## Sr2ZrSnO6 (space group I4/m)
DFT (PBEsol) results
theoretical lowest direct band-gap energy E_dir: 4.090 eV

## MgZnSi2O6 (space group R3)
SevenNet-l3i5 (machine-learned potential) results
wavenumber of the lowest-lying optical phonon at the Brillouin zone centre (negative if imaginary): 152.7 cm^-1

## ordered Si0.5Sn0.5 (space group Imm2)
PET-OMAD-S (machine-learned potential) results
remark: without LO-TO splitting
highest phonon wavenumber at q = 0 (without LO–TO splitting): 412 cm^-1

## BiBr3 (bismuth bromide) (space group P21/c)
PBE+D3(BJ) results
mean clamped-ion dielectric constant: 4.820

## Ba2FeNbO6 (barium iron niobate) (space group P4/mmm), +0.75% biaxial strain in the (001) plane
DFT (PBE) results
magnetic moment: 0.4 Bohr magnetons per atom

## beta-strontium disilicide (space group I41/amd)
MS2 results
near-Fermi-level density of states (DOS, window half-width ≈ 0.2 eV): 0.281 states/eV per atom

## ordered CuS0.5Se0.5 (space group P3m1)
DFT (PBE) results
cell volume per atom: 19 Å³/atom

## Zn2NiO3 (space group P-3m1), -2% biaxial strain in the (0001) plane
DFT (PBE) results
cell volume per atom: 10 Å³/atom

## Co5Cu (space group P-6m2)
MEAM (force field) results
bulk modulus K: 194 GPa

## LiSbTe2 (space group P-3m1), -1% uniaxial strain along [0001]
MACE-MPA-0 (machine-learned potential) results
ΔE vs. the undeformed cell: 0.263 meV atom⁻¹
tension-positive uniaxial stress: -0.300 GPa

## Ru2IrNi (space group Pmm2), +0.5% uniaxial strain along [100]
PET-OMat-S (machine-learned potential) results
cell volume per atom: 13 Å³/atom

## Ga3AlP4 (space group Cm)
GFN1-xTB (tight binding) results
cell volume per atom: 22 Å³/atom

## ordered CdSe0.5Te0.5 (space group P3m1)
PET-MAD-S 1.6 (machine-learned potential) results
wavenumber of the lowest-lying optical phonon at the Brillouin zone centre (negative if imaginary): 30.56 cm^-1

## Mo3ReS8 (space group Imm2)
revTPSS results
near-Fermi-level density of states (DOS, window half-width ≈ 0.4 eV): 0.238 states/eV per atom

## SrNi2Ge2 (space group I4/mmm)
WC results
near-Fermi-level density of states (DOS, window half-width ≈ 0.2 eV): 0.633 states/eV per atom

## ordered Mg0.25Zn0.75O (space group I-42m), -1.5% biaxial strain in the (001) plane
GLLB-SC results
theoretical lowest direct band-gap energy E_dir: 3.163 eV
expt.: Mg0.25Zn0.75O (alloy, P63mc): band gap 3.83 eV (film, optical absorption)